First-principles data

Q: What does GGA-PBEsol give for a two-dimensional (2D) nanosheet of palladium ditelluride (PdTe$_2$) (+1% in-plane biaxial strain)?
A: The calculated smallest direct gap is 1.277 eV.

Q: What does LDA give for 2H-CuYO$_2$ (P6$_3$/mmc, no. 194) (at 9 gigapascals)?
A: The volume is 14 Å³/atom.

Task: estimate the GGA-PBEsol result for tungsten diphosphide (WP$_2$) (C2/m, no. 12).
Answer: density of states within about 0.2 eV of the Fermi level 0.270 states/eV per atom, Drude plasma energy (mean over directions) 2.848 eV and resistivity times mean free path, ρλ (mean over directions) 27.46 10⁻¹⁶ Ω m²

Task: estimate the MACE-MPA-0 (machine-learned potential) result for NbCrN$_2$ (P$\bar{6}$m2, no. 187) (remark: not the ground state; without LO-TO splitting).
Answer: highest zone-center phonon 508 cm-1

Q: What does GW (G0W0 from PBE) give for c-boron monophosphide (uniaxial strain ε = +1.5% along [111])?
A: The calculated smallest direct gap is 4.047 eV.
When BP (F-43m) is measured, the smallest direct gap is 4.25 eV (film, photo- and electroreflectance).

Task: estimate the LDA result for lead zirconate titanate 50/50 (Pb$_2$ZrTiO$_6$) (P4/mmm, no. 123) (at 7.5 gigapascals) (remark: doubtful).
Answer: electron effective mass 0.69 m_e

Q: What does r²SCAN give for cubic CaTiO3 (Pm-3m) (at 1.5 GPa) (remark: doubtful)?
A: The hole mass (harmonic mean over directions) is 1.144 m_e.

Q: What does r²SCAN give for VTiO$_4$ (I$\bar{4}$m2, no. 119) (initial space group Imm2)?
A: The density of states within about 0.4 eV of the Fermi level is 0.419 states/eV per atom, the spin polarisation near the Fermi level is 98.71 % and the largest spin moment on one atom is 0.832 μB.

Task: estimate the GGA-PBEsol result for ZnCdMg$_4$As$_4$ (Pm, no. 6) (under biaxial strain of -1.5% in the (100) plane, other dimensions fixed).
Answer: mean distance to the nearest neighbour 2.610 Å, shortest distance from Cd to its first shell of neighbours 2.652 Å and longest distance from Cd to its first shell of neighbours 3.030 Å

Task: estimate the GGA-PBEsol result for BST 50/50 (BaSrTi$_2$O$_6$) (Pmm2, no. 25).
Answer: volume 12 Å³/atom

Q: What does PET-OMat-S (machine-learned potential) give for Hf3Ti2MoN6 (Pm)?
A: The formation energy is -1.5 eV/atom.

Task: estimate the MACE-MPA-0 (machine-learned potential) result for AlMo$_4$Se$_8$ (F$\bar{4}$3m, no. 216).
Answer: lowest optical phonon at the zone centre (negative if imaginary) 48.53 cm⁻¹

Q: What does GGA-PBEsol give for AgCu2Au (P3m1)?
A: The density of states within about 0.2 eV of the Fermi level is 0.297 states/eV per atom and the mean Fermi velocity is 10.79 10⁵ m/s.

Task: estimate the GGA-PBEsol result for YPtSn (F-43m) (remark: without LO-TO splitting).
Answer: highest zone-center phonon 175 cm-1

Q: What does PET-OMAD-S+D3(BJ) (machine-learned potential) give for AuAgTe4 (P2/c) (-0.75% uniaxial strain along [010]) (remark: doubtful: it relaxed to a cell whose proportions differ from the given one's by over 8%)?
A: The volume is 24 Å³/atom.
In experiments on unstrained AuAgTe4 (P2/c), the volume is 27.76 Å³/atom (diffraction).

Task: estimate the GGA-PBEsol result for Co2Pt3Ni (C2/m) (-1.5% biaxial strain in the (001) plane).
Answer: lattice constant a 13.50 Å, lattice constant b 2.627 Å, lattice constant c 4.544 Å, density 16.41 g/cm³, mean distance to the nearest neighbour 2.564 Å and shortest distance from Co to its first shell of neighbours 2.556 Å

Q: What does PBE+D3(BJ) give for litharge (plumbous oxide)?
A: The elastic constant C33 is 22.52 GPa, the elastic constant C44 is 16.97 GPa, the Poisson's ratio (Hill average) is 0.331 and the hole mass (harmonic mean over directions) is 2.632 m_e.

Task: estimate the rVV10 result for SnTaS$_4$ (P$\bar{6}$m2, no. 187).
Answer: density of states within about 0.2 eV of the Fermi level 0.566 states/eV per atom

Q: What does PET-OMat-S (machine-learned potential) give for dinickel silicide (Ni$_2$Si) (Fm$\bar{3}$m, no. 225) (remark: without LO-TO splitting)?
A: The highest zone-center phonon is 393 cm-1.

Q: What does PET-OMat-S (machine-learned potential) give for NaYGe2O6 (P4/mmm) (at 8 GPa)?
A: The volume is 10 Å³/atom.

Q: What does GGA-PBEsol give for ordered Si$_{0.5}$Ge$_{0.5}$ (P6$_3$/mmc, no. 194)?
A: The formation energy is 0.3 eV/atom.

Task: estimate the GGA-PBE result for ZnHgCdTe$_3$ (P3m1, no. 156).
Answer: elastic constant C44 12.83 GPa, Poisson's ratio (Hill average) 0.325, longitudinal speed of sound in a polycrystal 3.004 km/s, transverse speed of sound in a polycrystal 1.529 km/s and elastic Debye temperature 157.2 K

Q: What does PBE+D3(BJ) give for Hf2Pt2SSe7 (P3m1) (+0.75% biaxial strain in the (0001) plane)?
A: The strain normal to the (0001) plane is -0.621 %.

Task: estimate the SevenNet-l3i5 (machine-learned potential) result for HgCdPBr (Pmm2, no. 25) (at 8 gigapascals).
Answer: volume 25 Å³/atom